Simulation summary

HSE06 predicts that LiBaAl$_3$N$_4$ (space group P$\bar{1}$, #2) has a calculated VBM–CBM gap of 3.68 eV. HSE06 predicts that MgAl$_2$SnAs$_4$ (space group I$\bar{4}$, #82) has a calculated VBM–CBM gap of 1.47 eV. r²SCAN predicts that PaCo$_2$Ga (space group Fm$\bar{3}$m, #225) has a calculated VBM–CBM gap of 0.00 eV. r2SCAN+rVV10 gives CaCl2 (space group Pa-3) a calculated VBM–CBM gap of 6.04 eV. In the lab, CaCl2 (Pnnm) shows a band gap of 10.5 eV (single crystal, XPS and quantum yield). HSE06 gives lacunar spinel GaV$_4$S$_8$ (space group F$\bar{4}$3m, #216) a calculated VBM–CBM gap of 0.26 eV. Experimentally, it has a band gap of 0.26 eV (cubic lacunar spinel, single crystal, 300 K, infrared reflectivity). HSE06 predicts that LaTiClF6 (space group P4/nmm) has a calculated VBM–CBM gap of 4.33 eV. HSEsol predicts that Th4CN3 (space group Pm-3m) has a calculated VBM–CBM gap of 0.00 eV. r2SCAN+rVV10 predicts that SiH2S (space group Amm2) has a calculated VBM–CBM gap of 3.20 eV. HSE06 predicts that Ag$_{15}$Hg$_2$Al$_{15}$O$_{32}$ (space group C2/m, #12) has a calculated VBM–CBM gap of 1.19 eV. r²SCAN gives thallium iridate pyrochlore a calculated VBM–CBM gap of 0.00 eV. r²SCAN gives Sr3Mg4ON4 (space group R-3m) a calculated VBM–CBM gap of 2.44 eV. HSE06+D3 predicts that ZnBeTeSe (space group R3m, #160) has a calculated VBM–CBM gap of 2.59 eV.